At the DFT (LDA) level, Cu2ZnSiS2Se2 in Fmm2 shows a frequency of the lowest Γ-point optical mode (negative values denote imaginary frequencies) of 72.86 1/cm.
At the rVV10 level, NiGa2O4 in P-3m1 shows an elastic stiffness coefficient c13 of 67.40 GPa, an elastic stiffness coefficient c33 of 97.09 GPa, an elastic stiffness coefficient c44 of 38.83 GPa and a Poisson's ratio (Voigt–Reuss–Hill average) of 0.303.
According to optB86b-vdW, RuCu3 in Cmmm has an atomic volume of 12 A^3/atom.
At the rVV10 level, ordered MoS0.5SeTe0.5 in R3m (-2.4% biaxial strain parallel to (0001)) shows a computed min. direct gap of 0.869 eV.
At the PET-OMat-S (machine-learned potential) level, IrPtSi2 in Pmc2_1 shows an incompressibility of 196 GPa.
At the DFT-HSE06 level, LaAuSe2 in Pnnm (-4.5% biaxial strain parallel to (010)) shows a computed electronic band gap of 2.0 eV.
According to r2SCAN+D3(BJ), TlGaO2Cl2 in C2/c has a ρ_calc of 5.606 g/cm3, an avg. NN distance r_NN of 2.153 Å, a lattice parameter along the a axis of 7.114 Å, a unit-cell parameter b of 16.20 Å, a lattice constant c of 5.204 Å and a conventional unit cell angle β of 131.8 deg.
According to r2SCANh+SOC, GaAsO4 in F-43m has a computed min. direct gap of 4.706 eV.
At the SevenNet-l3i5 (machine-learned potential) level, NbRuPtAl in I-4m2 shows a polycrystalline shear modulus in the Voigt-Reuss-Hill approximation of 41.97 GPa, a Hill-averaged Young's modulus of 118.0 GPa, an elastic stiffness coefficient c11 of 240.4 GPa, an elastic stiffness coefficient c12 of 182.8 GPa, an elastic stiffness coefficient c13 of 190.4 GPa and an elastic stiffness coefficient c33 of 285.0 GPa.
At the AM05 level, SrMgZn in P4/nmm shows an electronic DOS in a window of about ±0.2 eV centered on the Fermi energy of 0.676 states/eV per atom.
According to DFT-r2SCAN, D019 TiAl3 has a shear sound speed (polycrystalline) of 4.828 km/s and a θ_D from the mean sound velocity of 636.6 K. In experiments on TiAl3 (I4/mmm), the Debye temperature is 681 K (single crystal, 295 K, from elastic constants, ultrasonic velocities).
According to r2SCAN+SOC, ScZrGa4 in F-43m has an electronic DOS in a window of about ±0.2 eV centered on the Fermi energy of 0.397 states/eV per atom.
At the DFT-HSE06 level, V6Pd2CuAu in Amm2 (under uniaxial strain of -3% in the [001] direction, other dimensions fixed) shows an electronic DOS in a window of about ±0.2 eV centered on the Fermi energy of 0.531 states/eV per atom, an energy relative to the unstrained structure of 9.179 meV per atom and a tension-positive uniaxial stress of -7.444 GPa.
At the r2SCAN+SOC level, BeZnSnPbBi4 in I-4 shows an electronic DOS in a window of about ±0.2 eV centered on the Fermi energy of 0.168 states/eV per atom.
According to DFT-r2SCAN, SrAu2In in R-3m has an E_f of -0.6 eV per atom.
At the DD-r2SCANH level, ordered Sc0.5In0.25Al0.25N in R3m shows a computed min. direct gap of 2.788 eV.